[GGA-PBEsol] MgCo2Al3 (P4/mmm, No. 123) (remark: without LO-TO splitting): top zone-centre optical mode = 375 cm⁻¹
[WC] PbSi2CGe2 (P3m1, No. 156): electronic density of states near the Fermi level (within about 0.2 eV) = 0.057 states/eV per atom
[HSE12s+SOC] Hf2S (P63/mmc): theoretical energy gap = 0.0 eV
[HSE] tetragonal perovskite strontium hafnate: theoretical lowest direct bandgap = 5.785 eV [experiment: SrHfO3 (Pnma): band gap 6.1 eV (film, spectroscopic ellipsometry)]